Computed values

ReMoTiS6 (Cm, No. 8) by HSE06 (remark: doubtful: the run may have ended in a false, metastable or unconverged electronic or spin state) -> average DOS within approximately ±0.2 eV of the Fermi level 0.075 states/eV per atom
Mo2SnSe4Te2 (Cm, No. 8) by optB88-vdW -> average DOS within approximately ±0.2 eV of the Fermi level 0.331 states/eV per atom
MnN2Se2 (P-3m1, No. 164) by LAK -> average DOS within approximately ±0.2 eV of the Fermi level 0.128 states/eV per atom, spin polarization P close to the Fermi level 98.61 %, largest atomic spin magnetic moment 3.429 μB
ordered ZnGa0.5Al0.5 (C2/m, No. 12), +2.4% (001) biaxial strain, out-of-plane dimension fixed by LDA (remark: doubtful: the k-mesh, or the interpolation on it, may be too coarse) -> average DOS within approximately ±0.2 eV of the Fermi level 0.311 states/eV per atom, mean magnitude of the group velocity on the Fermi surface 13.41 10⁵ m/s
La3ScBiSb3 (Amm2), on the lattice of La3YBiSb3 by LAK -> average DOS within approximately ±0.2 eV of the Fermi level 0.099 states/eV per atom
InB2P2Sb (P3m1, No. 156), lattice fixed to that of GaB2P2Sb by vdW-DF3-opt1 -> average DOS within approximately ±0.2 eV of the Fermi level 0.164 states/eV per atom
NiCo5Fe2 (I4/mmm, No. 139), -3% uniaxial deformation along [001] by r2SCAN -> average DOS within approximately ±0.2 eV of the Fermi level 0.592 states/eV per atom, spin polarization P close to the Fermi level -59.36 %, largest atomic spin magnetic moment 2.942 μB, orbital part of the moment on the most strongly magnetic element 0.053 μB, strain energy 3.290 meV per atom, axial stress under uniaxial loading (tensile positive) -2.770 GPa
Ta3C4 (Immm, No. 71), lattice fixed to that of Ta3B4 by r²SCAN+rVV10 (remark: doubtful: a control may not isolate what it is meant to, or may not be quite as described) -> average DOS within approximately ±0.2 eV of the Fermi level 0.370 states/eV per atom
GeSi7C2 (Imm2) by r2SCAN -> average DOS within approximately ±0.2 eV of the Fermi level 0.051 states/eV per atom
Al4Ag5 (P-1, No. 2), uniaxially strained by +1.5% along [001], zero transverse strain by AM05 -> average DOS within approximately ±0.2 eV of the Fermi level 0.225 states/eV per atom
NbW5Mo (Fmm2), +2% biaxial strain in the (010) plane by r2SCAN -> average DOS within approximately ±0.2 eV of the Fermi level 0.419 states/eV per atom, average in-plane stress (tensile positive) 9.057 GPa
V2SnS5Te (P3m1, No. 156), biaxial ε_∥ = +0.5%, (0001) plane by HSE06+D3(BJ) -> average DOS within approximately ±0.2 eV of the Fermi level 0.055 states/eV per atom, spin polarization P close to the Fermi level 77.91 %, largest atomic spin magnetic moment 1.381 μB
ordered LuTe0.5S0.5 (R3m, No. 160) by LAK -> average DOS within approximately ±0.2 eV of the Fermi level 0.150 states/eV per atom, mean magnitude of the group velocity on the Fermi surface 3.697 10⁵ m/s
Al4CuMn3 (Pmmm, No. 47), +2.4% (001) biaxial strain, out-of-plane dimension fixed by BLYP -> average DOS within approximately ±0.2 eV of the Fermi level 0.845 states/eV per atom, spin polarization P close to the Fermi level -38.48 %, largest atomic spin magnetic moment 2.006 μB
Ni3PtSr2 (R-3m, No. 166) by r2SCAN -> average DOS within approximately ±0.2 eV of the Fermi level 0.816 states/eV per atom, VRH shear modulus G 37.82 GPa, Young's modulus (Voigt–Reuss–Hill average) 100.3 GPa, elastic constant C11 145.3 GPa, elastic constant C12 68.74 GPa, elastic constant C13 71.80 GPa
ordered Hf2.5Zr0.5CP (Amm2, No. 38), biaxial ε_∥ = -1.5%, (100) plane by vdW-DF-C09 -> average DOS within approximately ±0.2 eV of the Fermi level 0.323 states/eV per atom
Pt6TiCd (P4/mmm, No. 123) by PBEsol -> average DOS within approximately ±0.2 eV of the Fermi level 0.698 states/eV per atom
Ga3AlPSb3 (R3m), +1% biaxial strain in the (0001) plane, other dimensions held by HSE06 -> average DOS within approximately ±0.2 eV of the Fermi level 0.021 states/eV per atom
Pd5YGe2 (Immm, No. 71) by vdW-DF3-opt2 -> average DOS within approximately ±0.2 eV of the Fermi level 0.425 states/eV per atom
Zn3Co2Mn (Cmmm, No. 65), biaxial ε_∥ = +1%, (001) plane by PBEsol -> average DOS within approximately ±0.2 eV of the Fermi level 0.886 states/eV per atom, spin polarization P close to the Fermi level -58.20 %, largest atomic spin magnetic moment 2.929 μB, strain energy 1.159 meV per atom, average in-plane stress (tensile positive) 1.427 GPa
BiPb2AgNi3 (Cm, No. 8) by BLYP -> average DOS within approximately ±0.2 eV of the Fermi level 0.609 states/eV per atom
ZrTaSnS6 (Cm), +1% biaxial strain in the (001) plane by LDA -> average DOS within approximately ±0.2 eV of the Fermi level 0.284 states/eV per atom
Hf2Zr2C3N (R-3m, No. 166), lattice fixed to that of Zr2Ti2C3N by PBEsol -> average DOS within approximately ±0.2 eV of the Fermi level 0.155 states/eV per atom
ikunolite (Bi4S3) (R-3m) by rev-vdW-DF2 -> average DOS within approximately ±0.2 eV of the Fermi level 0.181 states/eV per atom
TiCo2Al (P4/mmm), on the lattice of TiRu2Al by r2SCAN -> average DOS within approximately ±0.2 eV of the Fermi level 0.413 states/eV per atom, mean magnitude of the group velocity on the Fermi surface 4.288 10⁵ m/s, spin polarization P close to the Fermi level 46.20 %, largest atomic spin magnetic moment 1.104 μB [measured: unstrained TiCo2Al (Fm-3m): ordered moment 0.35 μB (for Co)]
Ta2NbSiC4 (P3m1, No. 156) by PBEsol -> average DOS within approximately ±0.2 eV of the Fermi level 0.366 states/eV per atom, VRH shear modulus G 76.92 GPa, Young's modulus (Voigt–Reuss–Hill average) 206.0 GPa, elastic constant C11 337.6 GPa, elastic constant C12 135.2 GPa, elastic constant C13 159.6 GPa
AuPt3Hf4 (Pm, No. 6) by r2SCAN -> average DOS within approximately ±0.2 eV of the Fermi level 0.450 states/eV per atom
YCoRuGe2 (I-4m2) by WC -> average DOS within approximately ±0.2 eV of the Fermi level 0.435 states/eV per atom
CoMnC2 (Pm, No. 6) by r2SCAN -> average DOS within approximately ±0.2 eV of the Fermi level 0.426 states/eV per atom, mean magnitude of the group velocity on the Fermi surface 3.214 10⁵ m/s, spin polarization P close to the Fermi level 11.28 %, largest atomic spin magnetic moment 3.071 μB
InTi4N2S (P-6m2, No. 187), biaxial ε_∥ = +1.2%, (11-20) plane by MVS -> average DOS within approximately ±0.2 eV of the Fermi level 0.523 states/eV per atom
LuMoN2 (R-3m), on the lattice of ScMoN2 by r2SCAN -> average DOS within approximately ±0.2 eV of the Fermi level 0.330 states/eV per atom, mean magnitude of the group velocity on the Fermi surface 5.265 10⁵ m/s
stannite SnMnCu2S4 (I-42m, No. 121) by LDA -> average DOS within approximately ±0.2 eV of the Fermi level 0.180 states/eV per atom, spin polarization P close to the Fermi level 27.98 %, largest atomic spin magnetic moment 4.167 μB [measured: ordered moment 4.28 μB (single crystal, for Mn, 2 K, single-crystal neutron diffraction)]